Computed values

NbSiO4 (space group No. 3); vdW-DF-cx; DOS within ~0.4 eV of EF: 0.326 states/eV per atom
ordered ZnS0.5Te0.5 (space group No. 115); GGA-PBEsol; electron band mass: 0.12 m₀
ordered AlSb0.5As0.5 (space group No. 115); GGA-PBEsol; aggregate shear-wave velocity VS: 2.901 km/s; ΘD (elastic): 321.4 K
Al3P2As (space group No. 44); MACE-MPA-0 (machine-learned potential) (remark: without LO-TO splitting); highest-frequency Γ mode without LO–TO splitting: 412 1/cm
Sn2GePb (space group No. 156); PBE+SOC; ΔEf: 0.16 eV/atom
V2O5 (space group No. 65); GGA-PBEsol; cell volume per atom: 11.3 Å³ per atom [experimental value: V2O5 (Pmmn): volume 12.91 Å³/atom (diffraction)]
Hf2Nb2N3 (space group No. 160); optB88-vdW; DOS within ~0.2 eV of EF: 0.537 states/eV per atom
ordered ZnS0.5Se0.5 (space group No. 156); GGA-PBE; calculated direct gap Eg,dir: 1.397 eV
WTiO4 (space group No. 65), under +3.6% shear between [100] and [010]; GGA-PBE; DOS within ~0.2 eV of EF: 0.629 states/eV per atom; strain energy per atom: 2.181 meV atom⁻¹; shearing stress: 1.770 GPa
ordered ScIn0.5Al0.5O3 (space group No. 146), +2% (0001) biaxial strain; r²SCAN; cell volume per atom: 11.3 Å³ per atom
AlSb (space group F-43m), -1.5% uniaxial strain along [001]; B3LYP; calculated direct gap Eg,dir: 2.904 eV [experimental value: unstrained AlSb (zincblende, F-43m): smallest direct gap 2.22 eV (298 K, electroreflectance)]
InAl2As3 (space group No. 156); GGA-PBEsol; bulk modulus K: 66 GPa